Simulation summary

DFT (PBE) gives CdS (P63mc) (on the lattice of CdSe) an elastic Debye temperature of 224.7 K. Measurements on unstrained CdS (wurtzite, P63mc) find a Debye temperature of 215 K (calorimetric, low-temperature limit).

SevenNet-l3i5 (machine-learned potential) gives Ga2InSb3 (Cmc21) an elastic Debye temperature of 180.3 K.

DFT (LDA) gives Ga2PAs (P3m1) an elastic Debye temperature of 386.0 K.

DFT (PBE) gives Ga2AlAs3 (P3m1) an elastic Debye temperature of 341.9 K.

DFT (PBEsol) gives NbP (P-6m2) (in the WP lattice) an elastic Debye temperature of 588.1 K.

DFT (PBE) gives TiSiC2 (P-4m2) an elastic Debye temperature of 630.1 K.

GFN1-xTB (tight binding) gives Ga4PAs2Sb (Pmm2) an elastic Debye temperature of 281.2 K.

DFT (PBEsol) predicts that Li4PH (I41/a) has an elastic Debye temperature of 476.5 K.

DFT (LDA) gives AlInPSb (Pmm2) (in the InGaPSb lattice) an elastic Debye temperature of 291.6 K.

DFT (PBEsol) predicts that face-centered cubic Ir (remark: doubtful) has an elastic Debye temperature of 447.4 K. In experiments on Ir (Fm-3m), the Debye temperature is 420 K (calorimetric, fit of specific heat).

DFT (LDA) gives BaCaF2Cl2 (P4mm) an elastic Debye temperature of 314.1 K.

DFT (PBEsol) predicts that GaAlN2 (P3m1) has an elastic Debye temperature of 727.8 K.